Calculated properties

When TiInO3 (R3c, no. 161) is calculated with PBEsol, the ΔE_f is -2.2 eV per atom.
When HfWO5 (Pmn21, no. 31) is calculated with RPBE (remark: doubtful: it includes the strain energy of another functional's geometry), the ΔE_f is -2.4 eV per atom.
When InGa3PAs3 (Pm, no. 6) is calculated with PBEsol, the ΔE_f is -0.3 eV per atom.
When Zr3NiSi4 (Pm, no. 6) is calculated with LDA (remark: doubtful: it includes the strain energy of another functional's geometry), the ΔE_f is -0.7 eV per atom.
We ran PBEsol on In3Ga2Sb3As2 (Imm2, no. 44) (remark: doubtful: it includes the strain energy of another functional's geometry) and found that its ΔE_f is -0.1 eV per atom.
We ran r²SCAN on HfZrTi2Si4 (Pmmm, no. 47) and found that its ΔE_f is -0.5 eV per atom.
When GeSn5 (P3m1, no. 156) is calculated with PBEsol, the ΔE_f is 0.0 eV per atom.
When RuNi (R-3m, no. 166) is calculated with PBE, the ΔE_f is 0.2 eV per atom.
When AlBAsSb (R3m) is calculated with PET-OMAD-S (machine-learned potential), the ΔE_f is 0.0 eV per atom.
We ran LDA on monoclinic tantalum ditelluride (C2/m, no. 12) (remark: doubtful: it includes the strain energy of another functional's geometry) and found that its ΔE_f is -0.4 eV per atom.
We ran MACE-MPA-0 (machine-learned potential) on GeSiO4 (C2221) and found that its ΔE_f is -2.4 eV per atom.
We ran TPSS on InTe (Pnnm) and found that its ΔE_f is -0.3 eV per atom. Experimentally, InTe (I4/mcm) has a formation enthalpy of -17.2 kcal/mol (298 K).
We ran LDA on K5CuSe3 (P-62m) (remark: doubtful: it includes the strain energy of another functional's geometry) and found that its ΔE_f is -0.9 eV per atom.
When AuAgSb (P4/nmm, no. 129) is calculated with MACE-MPA-0 (machine-learned potential), the ΔE_f is 0.0 eV per atom.
We ran PBEsol on a sheet of In2SeS and found that its ΔE_f is -0.5 eV per atom.
We ran MACE-MPA-0 (machine-learned potential) on Na2Ga (I4/mcm, no. 140) and found that its ΔE_f is -0.1 eV per atom.
When Mo3Ni (Pm-3m, no. 221) is calculated with PET-OMat-S (machine-learned potential), the ΔE_f is 0.1 eV per atom.
When CsMn2P6O18 (P-1, no. 2) is calculated with PBE+U, the ΔE_f is -2.6 eV per atom.
When MoRh3 (Pm-3m) is calculated with r²SCAN, the ΔE_f is -0.2 eV per atom.
When ordered ZnSe0.5Te0.5 (P3m1, no. 156) is calculated with LDA, the ΔE_f is -0.5 eV per atom.
When ordered Hf0.75Zr0.25O2 (P-42m, no. 111) is calculated with SevenNet-0+D3(BJ) (machine-learned potential), the ΔE_f is -3.6 eV per atom.
When Mo3ReS8 (Pmm2, no. 25) is calculated with TPSS (remark: doubtful: it includes the strain energy of another functional's geometry), the ΔE_f is -0.7 eV per atom.
When ZrSnSe4 (P-3m1, no. 164) is calculated with PBE+D3(BJ), the ΔE_f is -0.9 eV per atom.
When NaBiO2 (R-3m, no. 166) is calculated with PBE, the ΔE_f is -1.3 eV per atom.
We ran MACE-MPA-0 (machine-learned potential) on MoVN2 (P4/mmm) and found that its ΔE_f is -0.6 eV per atom.
We ran LDA on Na2Mg2CTe (Pmm2) (remark: doubtful: it includes the strain energy of another functional's geometry) and found that its ΔE_f is 0.1 eV per atom.
We ran PW91 on Zr2V (P-6m2, no. 187) and found that its ΔE_f is 0.3 eV per atom.
When HfNbN2 (C2/m, no. 12) is calculated with PBEsol, the ΔE_f is -1.4 eV per atom.
When calcium digermanide (Cmmm, no. 65) is calculated with MACE-MPA-0 (machine-learned potential) (remark: doubtful: it relaxed to a cell whose proportions differ from the given one's by over 8%), the ΔE_f is -0.4 eV per atom.
We ran PBE on MoReS2Se2 (P3m1, no. 156) (remark: doubtful: it includes the strain energy of another functional's geometry) and found that its ΔE_f is -0.5 eV per atom.
When NaCl-type strontium oxide is calculated with PBE+D4, the ΔE_f is -2.8 eV per atom. Experiment gives it a formation enthalpy of -592 kJ/mol (298 K, Kubaschewski thermochemical tables).
When Ga4In3Sb7 (R3m, no. 160) is calculated with LDA (remark: doubtful: it includes the strain energy of another functional's geometry), the ΔE_f is -0.1 eV per atom.